Simulation summary

According to vdW-DF3-opt2, GeSb2Te4 (R3m) ((0001)-plane biaxial strain: +2%) has a V/N of 32.3 Å3/atom.

At the r²SCAN level, Ag2Te (P2_12_12_1) shows a V/N of 23.3 Å3/atom. In the lab, Ag2Te (P21/c) shows a volume of 22.56 Å³/atom (297 K, diffraction).

According to HISS+SOC, SrW2O6 (C2/m) ((001)-plane biaxial strain: -0.5%) has a V/N of 13.7 Å3/atom.

At the PBEsol level, LaRhBN (P4/nmm) shows a V/N of 13.7 Å3/atom.

According to r2SCAN+D3(BJ), In3Ga3SeS2Te3 (P1) has a V/N of 28.5 Å3/atom.

At the r²SCAN level, Na2N3Br (P4/mbm) shows a V/N of 16.9 Å3/atom.

At the vdW-DF-cx level, Mg2HfS3O (Cm) shows a V/N of 20.1 Å3/atom.

At the rVV10 level, WTiMo2Te8 (Pmm2) (pressurized to 1 GPa) shows a V/N of 26.2 Å3/atom.